Relaxed structures from a DFT study of Ag on Li's site in LiTaO3 (R3c)

They can include metastable forms and reference structures, such as a clean host or a free molecule. Learned potentials proposed many of the starting structures, and made any amorphous part.

A periodic cell (AgLi37O114Ta38, charge +2, atomic moments summing to 1.8 μB), relaxed in r2SCAN with forces of up to 0.12 eV/Å left:
190
Lattice="7.706 10.3812 4.6005 12.8434 -1.483 -4.6005 -5.1374 11.8642 -4.6005" pbc="T T T"
Ag 7.705 10.382 -9.065
O 8.346 8.937 -7.547
O 6.133 10.55 -7.547
O 8.636 11.658 -7.548
Li 5.123 8.882 -6.894
Li 10.294 8.889 -6.892
Li 7.698 13.369 -6.883
Ta 10.294 5.933 -6.167
Ta 2.561 10.362 -6.166
Ta 10.263 14.846 -6.167
Ta 7.707 10.381 -6.09
O 12.199 3.028 -5.233
O 9.275 4.616 -5.216
O 6.788 5.724 -5.227
O 11.926 5.736 -5.213
O 4.498 7.465 -5.224
O 9.625 7.478 -5.242
O 6.721 9.042 -5.215
O 1.571 9.051 -5.212
O 11.838 9.061 -5.223
O -0.91 10.17 -5.231
O 4.231 10.175 -5.24
O 9.36 10.2 -5.216
O 1.929 11.908 -5.219
O 7.04 11.907 -5.218
O 12.199 11.918 -5.227
O 4.132 13.506 -5.225
O 9.264 13.495 -5.24
O 6.785 14.619 -5.225
O 11.915 14.624 -5.218
O 9.621 16.361 -5.215
O 11.83 17.949 -5.231
Li 10.281 2.991 -4.574
Li 2.57 7.408 -4.564
Li 7.712 7.396 -4.559
Li 12.849 7.419 -4.563
Li 0.019 11.845 -4.573
Li 5.122 11.867 -4.551
Li 10.289 11.881 -4.559
Li 7.699 16.315 -4.564
Li 12.819 16.306 -4.572
Ta 10.178 0.071 -3.914
Ta 12.846 4.45 -3.869
Ta 7.719 4.452 -3.886
Ta -0.002 8.894 -3.87
Ta 5.119 8.895 -3.866
Ta 10.285 8.885 -3.864
Ta 2.563 13.332 -3.886
Ta -2.458 13.395 -3.914
Ta 7.712 13.364 -3.864
Ta 12.833 13.359 -3.885
Ta 15.397 17.675 -3.913
Ta 10.272 17.8 -3.869
O 8.608 -0.186 -2.919
O 5.779 1.535 -2.929
O 10.921 1.527 -2.929
O 3.566 3.124 -2.92
O 8.709 3.122 -2.925
O 13.856 3.119 -2.93
O 6.054 4.249 -2.928
O 11.195 4.235 -2.923
O 3.213 5.985 -2.927
O 8.348 5.98 -2.925
O 13.489 5.978 -2.92
O 0.999 7.576 -2.919
O 6.137 7.582 -2.92
O 11.278 7.565 -2.922
O -1.661 8.686 -2.933
O 3.479 8.696 -2.924
O 8.629 8.69 -2.925
O 13.759 8.69 -2.927
O 0.636 10.433 -2.923
O 5.777 10.43 -2.927
O 10.915 10.424 -2.921
O 16.059 10.427 -2.921
O -1.572 12.023 -2.927
O 3.57 12.026 -2.922
O 8.708 12.028 -2.924
O 13.841 12.019 -2.926
O 0.916 13.143 -2.927
O 6.063 13.14 -2.923
O 11.196 13.14 -2.925
O 16.33 13.138 -2.928
O -1.897 14.881 -2.915
O 3.219 14.878 -2.928
O 8.358 14.885 -2.924
O 13.491 14.882 -2.927
O 16.401 16.447 -2.913
O 1.006 16.473 -2.927
O 6.143 16.47 -2.926
O 11.283 16.478 -2.922
O 3.489 17.595 -2.92
O 8.627 17.592 -2.921
O 13.764 17.596 -2.929
O 10.921 19.339 -2.928
Li 5.136 5.944 -2.268
Li 10.272 5.927 -2.27
Li 15.394 5.918 -2.27
Li -0.003 5.952 -2.27
Li 2.564 10.384 -2.27
Li 7.704 10.38 -2.264
Li 12.833 10.373 -2.267
Li 5.148 14.823 -2.268
Li 10.278 14.83 -2.27
Li 7.725 19.27 -2.27
Li 7.688 1.494 -2.25
Li 0.018 14.836 -2.249
Li 15.407 14.809 -2.249
Ta 0.038 3.034 -1.634
Ta 5.163 2.997 -1.612
Ta 10.275 2.96 -1.578
Ta 2.563 7.413 -1.573
Ta 7.705 7.416 -1.577
Ta 12.847 7.41 -1.573
Ta 17.901 7.414 -1.633
Ta -0.006 11.866 -1.578
Ta 5.138 11.864 -1.576
Ta 10.274 11.861 -1.578
Ta 15.373 11.87 -1.611
Ta 2.583 16.274 -1.611
Ta 7.707 16.318 -1.573
Ta 12.848 16.317 -1.579
Ta 5.176 20.695 -1.634
O 1.978 0.062 -0.676
O 19.505 10.582 -0.678
O 1.633 20.501 -0.678
O 4.156 1.636 -0.625
O 1.641 2.757 -0.615
O 6.784 2.759 -0.627
O 4.486 4.493 -0.626
O 9.622 4.492 -0.622
O 1.559 6.093 -0.622
O 6.695 6.092 -0.626
O 11.837 6.086 -0.627
O 4.21 7.205 -0.623
O 9.353 7.203 -0.621
O 14.494 7.202 -0.623
O 7.066 8.947 -0.621
O 12.206 8.944 -0.624
O 17.341 8.942 -0.616
O 1.921 8.953 -0.629
O 4.13 10.544 -0.619
O 9.27 10.545 -0.619
O 14.417 10.538 -0.624
O 1.647 11.668 -0.623
O 6.783 11.654 -0.621
O 11.925 11.651 -0.626
O 17.056 11.677 -0.626
O 4.497 13.403 -0.628
O 9.636 13.398 -0.622
O 14.77 13.396 -0.628
O 1.565 14.992 -0.626
O 6.703 14.998 -0.622
O 11.85 14.986 -0.622
O 4.216 16.116 -0.626
O 9.361 16.106 -0.629
O 1.908 17.831 -0.628
O 7.066 17.852 -0.625
O 4.135 19.446 -0.615
Li 2.555 4.478 0.036
Li 7.695 4.45 0.024
Li 5.138 8.896 0.007
Li 10.276 8.898 0.006
Li 15.397 8.883 0.035
Li 7.704 13.347 0.006
Li 12.847 13.336 0.022
Li 2.576 13.355 0.023
Li 5.169 17.8 0.035
Ta 5.131 5.924 0.716
Ta 10.265 5.902 0.702
Ta 2.545 10.404 0.701
Ta 7.704 10.38 0.717
Ta 12.851 10.379 0.716
Ta 5.133 14.84 0.716
Ta 10.304 14.837 0.7
O 3.484 5.718 1.681
O 5.764 7.465 1.668
O 10.936 7.45 1.668
O 3.549 9.05 1.669
O 8.712 9.059 1.681
O 13.854 9.058 1.683
O 6.055 10.171 1.68
O 11.201 10.16 1.668
O 8.348 11.917 1.679
O 6.15 13.522 1.669
O 8.63 14.646 1.668
O 5.777 16.369 1.683
Li 7.688 7.436 2.295
Li 10.265 11.839 2.279
Li 5.166 11.87 2.295

A periodic cell (AgLi37O114Ta38, charge +4), relaxed in r2SCAN:
190
Lattice="7.706 10.3812 4.6005 12.8434 -1.483 -4.6005 -5.1374 11.8642 -4.6005" pbc="T T T"
O 8.389 8.907 -7.46
O 6.084 10.526 -7.459
O 8.638 11.712 -7.459
Li 5.106 8.886 -6.868
Li 10.298 8.879 -6.871
Li 7.707 13.377 -6.867
Ta 7.704 10.381 -6.262
Ta 10.29 5.918 -6.154
Ta 2.546 10.372 -6.154
Ta 10.276 14.852 -6.154
O 12.146 3.017 -5.195
O 9.266 4.605 -5.214
O 6.788 5.72 -5.22
O 11.931 5.724 -5.209
O 4.507 7.465 -5.235
O 9.643 7.453 -5.214
O 1.557 9.049 -5.208
O 6.724 9.104 -5.157
O 11.828 9.071 -5.234
O -0.895 10.217 -5.195
O 4.199 10.166 -5.214
O 9.301 10.172 -5.157
O 1.921 11.916 -5.214
O 7.087 11.87 -5.158
O 12.198 11.918 -5.221
O 4.126 13.505 -5.22
O 9.27 13.525 -5.214
O 6.776 14.608 -5.235
O 11.924 14.622 -5.214
O 9.624 16.371 -5.209
O 11.861 17.91 -5.194
Li 7.714 7.436 -4.66
Li 5.149 11.843 -4.66
Li 10.247 11.862 -4.661
Li 10.236 2.953 -4.558
Li 2.572 7.407 -4.574
Li 12.845 7.422 -4.574
Li 0.006 11.901 -4.558
Li 7.695 16.311 -4.574
Li 12.869 16.287 -4.558
Ta 10.235 -0.056 -3.856
Ta 7.684 4.407 -3.9
Ta 5.123 8.889 -3.884
Ta 10.286 8.891 -3.884
Ta -2.601 13.407 -3.856
Ta 2.54 13.385 -3.899
Ta 7.702 13.361 -3.884
Ta 12.887 13.35 -3.9
Ta 15.476 17.791 -3.856
Ta 12.853 4.468 -3.849
Ta 0.008 8.877 -3.849
Ta 10.249 17.797 -3.849
Li 7.705 10.38 -3.35
O 8.613 -0.2 -2.915
O 5.771 1.527 -2.909
O 10.922 1.504 -2.938
O 3.575 3.121 -2.931
O 8.709 3.108 -2.935
O 13.857 3.133 -2.922
O 6.052 4.232 -2.916
O 11.2 4.234 -2.913
O 8.365 5.949 -2.904
O 3.195 5.963 -2.927
O 13.501 5.984 -2.915
O 0.997 7.558 -2.915
O 6.132 7.567 -2.915
O 11.3 7.577 -2.917
O -1.65 8.677 -2.922
O 3.477 8.669 -2.917
O 8.63 8.676 -2.923
O 13.785 8.686 -2.927
O 0.631 10.426 -2.913
O 5.764 10.433 -2.924
O 10.927 10.426 -2.916
O 16.056 10.436 -2.932
O -1.593 12.034 -2.936
O 3.534 12.025 -2.903
O 8.717 12.035 -2.923
O 13.855 12.025 -2.917
O 0.903 13.147 -2.935
O 16.338 13.134 -2.909
O 6.053 13.151 -2.915
O 11.211 13.171 -2.904
O -1.915 14.885 -2.916
O 3.204 14.887 -2.916
O 8.334 14.898 -2.917
O 13.499 14.888 -2.935
O 1.003 16.483 -2.909
O 6.131 16.493 -2.927
O 11.279 16.484 -2.912
O 16.414 16.459 -2.916
O 3.481 17.587 -2.93
O 8.612 17.601 -2.915
O 13.784 17.607 -2.936
O 10.904 19.334 -2.922
Li 7.686 1.48 -2.266
Li 5.123 5.928 -2.26
Li 10.318 5.92 -2.315
Li 15.356 5.9 -2.28
Li -0.004 5.993 -2.28
Li 2.533 10.346 -2.316
Li 12.849 10.372 -2.259
Li 0.004 14.846 -2.266
Li 5.138 14.841 -2.259
Li 15.42 14.816 -2.265
Li 10.258 14.876 -2.316
Li 7.757 19.249 -2.28
Ta 7.723 7.328 -1.663
Ta 5.05 11.891 -1.664
Ta 10.339 11.924 -1.664
Ta 10.277 2.927 -1.613
Ta 5.11 2.965 -1.579
Ta 0.024 3.132 -1.62
Ta 2.56 7.397 -1.577
Ta 12.86 7.418 -1.577
Ta 17.822 7.354 -1.62
Ta 15.423 11.841 -1.579
Ta -0.038 11.879 -1.612
Ta 2.579 16.336 -1.579
Ta 7.692 16.327 -1.577
Ta 12.872 16.336 -1.612
Ta 5.266 20.656 -1.62
O 1.838 0.02 -0.647
O 4.077 1.628 -0.646
O 1.618 2.771 -0.607
O 6.768 2.757 -0.616
O 4.487 4.486 -0.604
O 9.62 4.491 -0.639
O 1.535 6.071 -0.635
O 6.697 6.094 -0.621
O 11.831 6.108 -0.622
O 4.201 7.171 -0.627
O 9.326 7.243 -0.599
O 14.521 7.194 -0.637
O 1.94 8.944 -0.623
O 6.965 8.902 -0.609
O 17.338 8.915 -0.607
O 12.235 8.953 -0.627
O 4.175 10.545 -0.6
O 9.354 10.482 -0.607
O 14.418 10.542 -0.604
O 19.612 10.482 -0.645
O 17.097 11.616 -0.647
O 1.644 11.667 -0.637
O 11.92 11.654 -0.622
O 6.791 11.761 -0.607
O 4.494 13.397 -0.622
O 9.61 13.356 -0.601
O 14.775 13.383 -0.617
O 1.569 15.005 -0.616
O 6.676 15.02 -0.625
O 11.848 14.986 -0.637
O 4.207 16.115 -0.604
O 9.342 16.092 -0.623
O 1.937 17.898 -0.646
O 7.055 17.879 -0.637
O 4.157 19.458 -0.606
O 1.663 20.642 -0.646
Li 5.03 8.824 -0.114
Li 10.389 8.844 -0.112
Li 7.692 13.474 -0.112
Li 7.675 4.445 0.027
Li 12.859 13.324 0.027
Li 2.577 13.373 0.027
Li 2.568 4.476 0.057
Li 15.385 8.885 0.057
Li 5.158 17.781 0.058
Ta 7.703 10.381 0.251
Ta 5.135 5.92 0.725
Ta 10.24 5.867 0.66
Ta 2.528 10.441 0.659
Ta 12.851 10.387 0.725
Ta 5.124 14.836 0.725
Ta 10.344 14.833 0.659
O 3.488 5.733 1.687
O 5.767 7.488 1.676
O 10.882 7.475 1.657
O 3.597 9.082 1.658
O 13.838 9.055 1.687
O 11.178 10.151 1.677
O 6.166 13.505 1.677
O 8.631 14.587 1.658
O 5.786 16.357 1.687
O 8.555 9.114 1.809
O 6.18 10.278 1.811
O 8.376 11.752 1.81
Li 7.65 7.34 2.321
Li 5.096 11.948 2.321
Li 10.363 11.855 2.324
Ag 7.704 10.381 3.106

A periodic cell (AgLi37O114Ta38, charge +1, atomic moments summing to 0.9 μB), relaxed in r2SCAN:
190
Lattice="7.706 10.3812 4.6005 12.8434 -1.483 -4.6005 -5.1374 11.8642 -4.6005" pbc="T T T"
O 6.15 10.543 -7.564
O 8.652 11.636 -7.547
O 8.363 8.833 -7.403
Li 5.132 8.891 -6.893
Li 10.29 8.882 -6.857
Li 7.703 13.343 -6.877
Ta 10.291 5.924 -6.168
Ta 2.562 10.37 -6.17
Ta 10.267 14.843 -6.172
Ta 7.718 10.354 -6.136
O 12.204 3.066 -5.244
O 9.277 4.604 -5.214
O 6.787 5.727 -5.225
O 11.931 5.741 -5.215
O 4.493 7.462 -5.222
O 9.638 7.455 -5.216
O 1.572 9.05 -5.217
O 6.7 9.057 -5.208
O 11.838 9.061 -5.22
O -0.899 10.163 -5.236
O 4.224 10.176 -5.233
O 9.36 10.189 -5.207
O 1.925 11.908 -5.221
O 7.063 11.902 -5.235
O 12.194 11.915 -5.23
O 4.133 13.504 -5.223
O 9.272 13.497 -5.237
O 6.783 14.619 -5.225
O 11.918 14.628 -5.221
O 9.622 16.36 -5.22
O 11.827 17.944 -5.232
Li 10.283 2.979 -4.572
Li 2.569 7.409 -4.564
Li 7.708 7.409 -4.56
Li 12.849 7.421 -4.562
Li 0.014 11.849 -4.571
Li 5.137 11.862 -4.563
Li 10.281 11.868 -4.554
Li 7.701 16.31 -4.566
Li 12.841 16.311 -4.567
Ta 10.207 0.049 -3.901
Ta 7.714 4.45 -3.886
Ta 12.846 4.45 -3.874
Ta -0.001 8.89 -3.874
Ta 5.123 8.897 -3.871
Ta 10.279 8.888 -3.867
Ta 2.567 13.34 -3.88
Ta 7.708 13.347 -3.879
Ta -2.485 13.387 -3.901
Ta 12.832 13.354 -3.886
Ta 10.273 17.798 -3.873
Ta 15.43 17.726 -3.849
O 8.607 -0.193 -2.918
O 5.779 1.532 -2.93
O 10.919 1.527 -2.914
O 3.564 3.123 -2.921
O 8.706 3.124 -2.922
O 13.85 3.118 -2.927
O 6.055 4.248 -2.928
O 11.197 4.239 -2.92
O 3.215 5.984 -2.928
O 8.346 5.979 -2.924
O 13.492 5.983 -2.923
O 1.002 7.572 -2.922
O 6.137 7.58 -2.918
O 11.28 7.57 -2.918
O -1.654 8.684 -2.925
O 3.479 8.698 -2.924
O 8.626 8.689 -2.922
O 13.762 8.691 -2.926
O 0.637 10.428 -2.923
O 5.777 10.428 -2.922
O 10.917 10.424 -2.916
O 16.06 10.429 -2.919
O -1.568 12.02 -2.926
O 3.569 12.022 -2.921
O 8.708 12.022 -2.923
O 13.832 12.017 -2.931
O 0.917 13.14 -2.925
O 6.061 13.134 -2.928
O 11.19 13.139 -2.926
O 16.328 13.136 -2.929
O -1.895 14.888 -2.924
O 3.216 14.878 -2.931
O 8.353 14.876 -2.931
O 13.485 14.875 -2.923
O 16.415 16.411 -2.918
O 1.004 16.474 -2.925
O 6.141 16.469 -2.932
O 11.276 16.474 -2.921
O 3.488 17.597 -2.921
O 8.624 17.59 -2.928
O 13.757 17.584 -2.927
O 10.921 19.333 -2.928
Li 7.692 1.489 -2.256
Li 5.135 5.939 -2.27
Li 10.272 5.929 -2.273
Li 15.398 5.923 -2.27
Li 0 5.954 -2.269
Li 2.564 10.382 -2.267
Li 7.703 10.378 -2.262
Li 12.833 10.372 -2.268
Li 0.018 14.834 -2.254
Li 5.141 14.823 -2.274
Li 10.273 14.827 -2.271
Li 15.403 14.804 -2.255
Li 7.729 19.266 -2.271
Ta 0.014 3.035 -1.622
Ta 5.156 2.985 -1.604
Ta 10.275 2.957 -1.581
Ta 2.567 7.416 -1.576
Ta 7.702 7.414 -1.576
Ta 12.847 7.407 -1.575
Ta 17.922 7.406 -1.619
Ta -0.005 11.864 -1.58
Ta 5.137 11.863 -1.577
Ta 10.273 11.862 -1.577
Ta 15.376 11.872 -1.599
Ta 2.569 16.299 -1.589
Ta 7.708 16.311 -1.582
Ta 12.845 16.316 -1.58
Ta 5.183 20.686 -1.633
O 2.025 0.062 -0.693
O 19.406 10.723 -0.695
O 1.629 20.445 -0.675
O 4.156 1.644 -0.622
O 1.627 2.754 -0.608
O 6.785 2.758 -0.629
O 4.486 4.496 -0.631
O 9.62 4.494 -0.625
O 1.571 6.097 -0.616
O 6.699 6.087 -0.626
O 11.838 6.084 -0.629
O 4.217 7.207 -0.629
O 9.354 7.205 -0.623
O 14.495 7.206 -0.623
O 7.065 8.946 -0.616
O 12.203 8.942 -0.627
O 17.347 8.938 -0.615
O 1.924 8.952 -0.626
O 4.134 10.542 -0.618
O 9.27 10.544 -0.614
O 14.403 10.532 -0.633
O 1.647 11.663 -0.622
O 6.783 11.652 -0.618
O 11.922 11.655 -0.625
O 17.002 11.683 -0.59
O 4.491 13.4 -0.633
O 9.63 13.396 -0.622
O 14.753 13.405 -0.633
O 1.563 14.984 -0.627
O 6.699 14.995 -0.638
O 11.844 14.986 -0.623
O 4.223 16.113 -0.637
O 9.36 16.107 -0.634
O 1.93 17.82 -0.608
O 7.065 17.844 -0.627
O 4.144 19.452 -0.595
Ag 0.017 0.009 -0.009
Li 7.695 4.445 0.032
Li 2.563 4.46 0.031
Li 5.138 8.895 0.015
Li 10.277 8.897 0.008
Li 15.404 8.889 0.034
Li 12.839 13.341 0.027
Li 2.571 13.351 0.027
Li 7.699 13.351 0.01
Li 5.152 17.785 0.038
Ta 5.13 5.924 0.713
Ta 10.26 5.9 0.699
Ta 2.554 10.399 0.71
Ta 7.708 10.381 0.725
Ta 12.851 10.376 0.712
Ta 5.129 14.844 0.707
Ta 10.292 14.836 0.707
O 6.156 13.529 1.631
O 3.484 5.722 1.676
O 10.941 7.444 1.662
O 5.764 7.465 1.657
O 3.557 9.051 1.67
O 8.709 9.055 1.691
O 13.851 9.054 1.679
O 6.063 10.174 1.694
O 11.201 10.153 1.657
O 8.344 11.913 1.692
O 8.625 14.657 1.658
O 5.787 16.364 1.677
Li 7.676 7.421 2.342
Li 10.273 11.834 2.297
Li 5.165 11.897 2.313

A periodic cell (AgLi37O114Ta38, charge +3, atomic moments summing to 0.9 μB), relaxed in r2SCAN:
190
Lattice="7.706 10.3812 4.6005 12.8434 -1.483 -4.6005 -5.1374 11.8642 -4.6005" pbc="T T T"
Ag 7.722 10.375 -8.993
O 6.2 10.518 -7.641
O 8.596 11.611 -7.627
O 8.366 8.9 -7.495
Li 5.117 8.87 -6.901
Li 10.313 8.883 -6.884
Li 7.688 13.371 -6.891
Ta 10.305 5.944 -6.17
Ta 2.57 10.361 -6.173
Ta 10.248 14.853 -6.176
Ta 7.715 10.362 -6.057
O 4.246 10.174 -5.257
O 9.254 13.489 -5.261
O 12.201 3.034 -5.237
O 9.276 4.623 -5.221
O 6.788 5.726 -5.231
O 11.929 5.741 -5.213
O 4.497 7.471 -5.232
O 9.627 7.485 -5.248
O 6.719 9.034 -5.214
O 1.568 9.059 -5.216
O 11.831 9.068 -5.234
O -0.929 10.184 -5.228
O 9.368 10.22 -5.21
O 1.937 11.91 -5.228
O 7.033 11.907 -5.246
O 12.196 11.925 -5.237
O 4.126 13.512 -5.229
O 6.783 14.62 -5.236
O 11.908 14.625 -5.231
O 9.624 16.367 -5.22
O 11.853 17.968 -5.225
Li 10.29 3.024 -4.588
Li 2.565 7.41 -4.567
Li 7.715 7.391 -4.55
Li 12.853 7.426 -4.563
Li 0.037 11.831 -4.59
Li 5.118 11.871 -4.553
Li 7.698 16.321 -4.567
Li 12.809 16.311 -4.586
Li 10.29 11.889 -4.544
Ta 10.158 0.116 -3.969
Ta -2.42 13.404 -3.96
Ta 7.734 4.456 -3.898
Ta 12.845 4.453 -3.871
Ta -0.003 8.9 -3.874
Ta 5.107 8.896 -3.863
Ta 10.293 8.883 -3.862
Ta 2.557 13.331 -3.891
Ta 7.711 13.37 -3.874
Ta 12.821 13.379 -3.9
Ta 15.402 17.652 -3.916
Ta 10.277 17.804 -3.872
O 8.636 -0.196 -2.918
O 5.777 1.539 -2.933
O 10.926 1.523 -2.933
O 3.566 3.134 -2.928
O 8.707 3.121 -2.936
O 13.852 3.115 -2.937
O 11.191 4.235 -2.932
O 6.055 4.255 -2.93
O 3.211 5.996 -2.93
O 8.345 5.983 -2.93
O 13.488 5.978 -2.918
O 0.995 7.584 -2.919
O 6.133 7.586 -2.924
O 11.282 7.567 -2.922
O -1.664 8.685 -2.938
O 3.47 8.705 -2.925
O 8.628 8.691 -2.933
O 13.757 8.693 -2.928
O 0.63 10.442 -2.932
O 5.774 10.433 -2.936
O 10.916 10.426 -2.923
O 16.056 10.434 -2.925
O -1.587 12.025 -2.939
O 3.566 12.03 -2.927
O 8.709 12.031 -2.938
O 13.831 12.023 -2.936
O 0.907 13.147 -2.939
O 6.063 13.139 -2.937
O 11.192 13.146 -2.932
O 16.325 13.141 -2.936
O -1.914 14.871 -2.924
O 3.213 14.884 -2.93
O 8.356 14.887 -2.931
O 13.49 14.888 -2.937
O 16.4 16.438 -2.914
O 1.004 16.482 -2.931
O 6.145 16.473 -2.936
O 11.288 16.48 -2.932
O 3.489 17.6 -2.929
O 8.633 17.596 -2.926
O 13.766 17.601 -2.939
O 10.924 19.342 -2.933
Li 10.274 5.932 -2.281
Li 15.391 5.924 -2.28
Li -0.002 5.96 -2.278
Li 5.135 5.961 -2.271
Li 2.559 10.388 -2.275
Li 7.702 10.384 -2.268
Li 12.817 10.371 -2.268
Li 0.019 14.845 -2.25
Li 5.153 14.82 -2.275
Li 10.275 14.837 -2.276
Li 7.736 19.269 -2.279
Li 7.687 1.492 -2.249
Li 15.404 14.805 -2.247
Ta 17.893 7.435 -1.652
Ta 5.176 20.669 -1.659
Ta 0.036 3.043 -1.646
Ta 5.171 3.024 -1.637
Ta 10.273 2.951 -1.589
Ta 2.56 7.416 -1.571
Ta 7.702 7.424 -1.583
Ta 12.853 7.414 -1.57
Ta -0.018 11.877 -1.589
Ta 5.139 11.868 -1.584
Ta 10.27 11.869 -1.584
Ta 15.337 11.877 -1.636
Ta 2.587 16.279 -1.624
Ta 7.705 16.326 -1.578
Ta 12.851 16.323 -1.583
O 1.861 0.038 -0.657
O 4.141 1.609 -0.663
O 19.506 10.589 -0.683
O 1.9 17.866 -0.652
O 1.64 2.752 -0.627
O 6.772 2.756 -0.634
O 4.484 4.49 -0.62
O 9.618 4.491 -0.629
O 1.557 6.097 -0.624
O 6.688 6.101 -0.628
O 11.838 6.092 -0.628
O 4.209 7.214 -0.617
O 9.352 7.204 -0.629
O 14.503 7.204 -0.63
O 12.203 8.943 -0.615
O 1.923 8.957 -0.626
O 7.064 8.952 -0.629
O 17.336 8.959 -0.631
O 9.267 10.549 -0.629
O 14.413 10.546 -0.623
O 4.127 10.553 -0.623
O 11.919 11.65 -0.627
O 1.639 11.675 -0.627
O 6.783 11.657 -0.63
O 17.052 11.704 -0.639
O 4.501 13.41 -0.638
O 9.634 13.403 -0.626
O 14.766 13.404 -0.64
O 1.56 15.009 -0.633
O 6.699 15.007 -0.628
O 11.849 14.993 -0.627
O 4.209 16.128 -0.625
O 9.358 16.112 -0.634
O 7.067 17.862 -0.635
O 4.131 19.447 -0.614
O 1.685 20.613 -0.648
Li 2.557 4.484 0.025
Li 7.681 4.453 0.007
Li 5.142 8.91 -0.016
Li 10.265 8.903 -0.023
Li 15.387 8.883 0.031
Li 12.842 13.336 0.003
Li 2.578 13.371 -0.002
Li 7.7 13.351 -0.014
Li 5.179 17.794 0.033
Ta 5.132 5.937 0.718
Ta 10.258 5.888 0.681
Ta 2.537 10.42 0.689
Ta 7.709 10.387 0.713
Ta 12.844 10.384 0.72
Ta 5.129 14.845 0.712
Ta 10.303 14.849 0.692
O 3.481 5.716 1.675
O 10.932 7.445 1.669
O 5.776 7.469 1.691
O 3.555 9.066 1.674
O 8.714 9.055 1.663
O 13.863 9.067 1.678
O 6.057 10.179 1.67
O 11.195 10.176 1.693
O 8.347 11.923 1.668
O 6.146 13.528 1.663
O 8.631 14.654 1.663
O 5.775 16.375 1.678
Li 5.16 11.881 2.249
Li 10.261 11.868 2.236
Li 7.701 7.431 2.265
